DFT results

crystal  symmetry  case  method  remark  V/N [Å3/atom]  experiment
NaIn₃P₂Te₂  P-4m2  -  HISS  -  31  -
CrCoPd₂  P4/mmm  -  DFT-r2SCAN  doubtful  14  -
Zr₂RuIn  P4/mmm  -  DFT-r2SCAN  -  20  -
LiScS2  I41/amd  -  DFT-r2SCAN  -  18  -
copper(I) tetracyanoborate  P-43m  -  MS1  -  16  -
Au4S4IBr3  P1  -  r2SCAN+D3(BJ)  -  26  -
PdCu₄Sn  F-43m  -  DFT-HSE06  -  14  -
InAlAsSb  P222₁  -  LC-ωPBE+SOC  -  27  -
Pt₇Ni₂  P-31m  P = 2.5 GPa  DFT-PBEsol  -  14  -
Cu₂CdSnSe₂Te₂  Fmm2  -  PET-OMat-S (machine-learned potential)  -  28  -
Cu₂Hg₂Sc₂TeS₅  P1  -  HISS  -  24  -
Sn3Si6C  Imm2  -  DFT-r2SCAN  -  22  -
Hf3Nb3Au2  R32  -  WC  -  19  -
Hf₃Rh₆Zn₂Ga  Immm  P = 15 GPa  r2SCAN+rVV10  -  14  -
Al4P3N  P-43m  -  PET-MAD-S 1.6 (machine-learned potential)  -  17  -
SrNi₂Si₂N  I4/mmm  -  MACE-MPA-0 (machine-learned potential)  -  15  -
LiBa₂CuO₄  P4/mmm  -  HSEsol  -  15  -
SrCa₂SnO  P4/mmm  -  DFT-PBEsol  -  23  -
Ge3SiO8  C2/m  -  rigid-ion Morse (force field)  -  9  -
Sc4SiGeS2  I-4m2  -  HSEsol  -  19  -
orthorhombic zinc germanium dinitride  -  -  DFT-PBEsol  -  11  volume 11.40 Å³/atom (diffraction)
Y₂LiSn  P4/mmm  -  PET-OMAD-S (machine-learned potential)  -  24  -
V  Pm-3n  -  DFT (LDA)  -  13  V (Im-3m): volume 13.78 Å³/atom (diffraction)
In₅N₂AsSb₂  Cm  -  PET-MAD-S 1.6 (machine-learned potential)  -  24  -